{"formula": "Al1 Ir2 Mn1", "sg": "P4/mmm", "xc": "r²SCAN", "formation energy per atom [eV atom⁻¹]": -0.75}
{"formula": "Ga1 Mg1 O4 Rh1", "sg": "Imma", "xc": "r²SCAN", "formation energy per atom [eV atom⁻¹]": -1.96}
{"formula": "Al4 Ca1 La1", "sg": "F-43m", "xc": "r²SCAN", "formation energy per atom [eV atom⁻¹]": -0.43}
{"formula": "Ba1 Mg3 Rh2", "sg": "P6/mmm", "xc": "r²SCAN", "formation energy per atom [eV atom⁻¹]": -0.27}
{"formula": "Au2 Rh1 Zn2", "sg": "Cmmm", "xc": "r²SCAN", "formation energy per atom [eV atom⁻¹]": -0.30}
{"formula": "Cu4 La1 Mg1", "sg": "F-43m", "xc": "r²SCAN", "formation energy per atom [eV atom⁻¹]": -0.15}
{"formula": "P2 S3 Sc6 Se1", "sg": "C2/m", "xc": "r²SCAN", "formation energy per atom [eV atom⁻¹]": -1.97}
{"formula": "LaY5In6", "sg": "Immm", "xc": "r²SCAN", "formation energy per atom [eV atom⁻¹]": -0.61}
{"formula": "Am1 C1 Cl1 N2", "sg": "P21/m", "xc": "r²SCAN", "formation energy per atom [eV atom⁻¹]": -1.14}
{"formula": "Hf1 K2 Mg1 S4", "sg": "P2/m", "xc": "r²SCAN", "formation energy per atom [eV atom⁻¹]": -1.71}
{"formula": "RbBrF2", "sg": "R-3m", "xc": "r²SCAN", "formation energy per atom [eV atom⁻¹]": -1.87}
{"formula": "Ga4 Y1 Zr2", "sg": "I4/mmm", "xc": "r²SCAN", "formation energy per atom [eV atom⁻¹]": -0.62}
{"formula": "C14H16O4Se", "sg": "C2/c", "xc": "r2SCAN+rVV10", "formation energy per atom [eV atom⁻¹]": -0.25}
{"formula": "La2GdV2N6", "sg": "I4/mmm", "xc": "r²SCAN", "formation energy per atom [eV atom⁻¹]": -1.54}
{"formula": "Ni1 Pt1", "sg": "C2/m", "experimental value": "Ni1 Pt1 (P4/mmm): formation enthalpy -19 kJ/mol, or -0.096 eV/atom (298 K, calorimetry)", "xc": "r²SCAN", "formation energy per atom [eV atom⁻¹]": -0.10}
{"formula": "Cu1 Pd8 Si2", "sg": "C2/m", "xc": "r²SCAN", "formation energy per atom [eV atom⁻¹]": -0.42}